formula & space group & theory & V/N [Å³/atom] & lab value \\
\hline
Y$_3$CoAl$_3$Sn$_2$ & P-62m & r2SCAN & 21.4 & - \\
SrPuRuO6 & P-31c & r²SCAN+U & 15.1 & - \\
Ba$_4$CaMo$_3$O$_{12}$ & Immm & r²SCAN+U & 14.2 & - \\
Mg$_{16}$ZnAl$_{12}$ & Cm & r2SCAN & 19.4 & - \\
FeGaGe & Fddd & r2SCAN & 14.3 & - \\
ZrCoSn & P-62m & r2SCAN & 17.6 & volume = 17.48 Å³/atom (diffraction) \\
UP2O8I & C2/m & r2SCAN & 19.5 & - \\
Na$_5$GaSn$_2$ & P2$_1$/m & r2SCAN & 30.4 & - \\